{"compound": "NaH2N", "space_group": "P4_2/ncm, No. 138", "method": "PBE+D3(BJ)", "volume per atom [Å³/atom]": 9.2, "measured": "NaH2N (Fddd): volume = 11.79 Å³/atom (diffraction)"}
{"compound": "zinc(II) oxide (ZnO)", "space_group": "P4_2/mmc, No. 131", "method": "rigid-ion Morse (force field)", "volume per atom [Å³/atom]": 11.6, "measured": "ZnO (P63mc): volume = 11.90 Å³/atom (293 K, diffraction)"}
{"compound": "Ta2WNbP4", "space_group": "P3m1", "method": "SevenNet-l3i5 (machine-learned potential)", "volume per atom [Å³/atom]": 15.7}
{"compound": "Au2CuInSn", "space_group": "P3m1, No. 156", "method": "CHGNet 0.3.0 (machine-learned potential)", "volume per atom [Å³/atom]": 21.0}
{"compound": "cubic LAO", "space_group": "Pm-3m, No. 221", "system": "under biaxial strain of +2% in the (001) plane", "method": "HSE06@PBE", "computed minimum direct band gap [eV]": 5.027, "measured": "unstrained LaAlO3 (R-3c): band gap = 5.6 eV (single crystal, optical measurement)"}
{"compound": "BaSr2Ti3O9", "space_group": "P4/mmm, No. 123", "system": "+3% [110] uniaxial strain", "method": "GGA-PBEsol", "average transverse strain [%]": -0.659}
{"compound": "MoP", "space_group": "P-6m2", "method": "r²SCAN", "lowest ω_opt(Γ) (< 0 if imaginary) [cm^-1]": 399.2}
{"compound": "CdI2-type MgI2", "space_group": "P-3m1", "method": "HSE06@PBE", "computed E_gap [eV]": 4.43}
{"compound": "ordered In0.5Al0.5Sb", "space_group": "P-4m2, No. 115", "method": "GW (G₀W₀@PBE)", "computed minimum direct band gap [eV]": 1.097}
{"compound": "olivine LMP", "method": "GGA-PBEsol", "remark": "not the ground state; doubtful", "effective mass of electrons [m_0]": 5.07}
{"compound": "In2GaSb3", "space_group": "I-4m2, No. 119", "method": "PET-OMAD-S (machine-learned potential)", "remark": "without LO-TO splitting", "top zone-centre optical mode [cm^-1]": 199}
{"compound": "TiMoSe4", "space_group": "P-6m2, No. 187", "system": "+0.75% [0001] uniaxial strain", "method": "PBE+D3(BJ)", "D(E) averaged from about 0.2 eV below to about 0.2 eV above E_F [states/eV per atom]": 0.224, "elastic strain energy [meV atom⁻¹]": 0.163, "uniaxial stress (tension positive) [GPa]": 0.377}
{"compound": "Ge3Si5", "space_group": "P3m1", "system": "-1.5% biaxial strain in the (0001) plane, other dimensions held", "method": "Tersoff (force field)", "elastic strain energy [meV atom⁻¹]": 6.770, "average in-plane stress (σ_xx + σ_yy)/2 (tensile > 0) [GPa]": -3.576}
{"compound": "WPtS2Se2", "space_group": "Imm2, No. 44", "method": "GGA-PBE", "volume per atom [Å³/atom]": 22.2}
{"compound": "HfSiO4", "space_group": "F-43m", "system": "at 1.5 GPa", "method": "GGA-PBEsol", "static ε_r": 3.8, "measured": "HfSiO4 (amorphous) at ambient pressure: static permittivity = 11"}
{"compound": "K2CoGe2O6", "space_group": "C2221", "method": "PBE+U", "volume per atom [Å³/atom]": 16.3}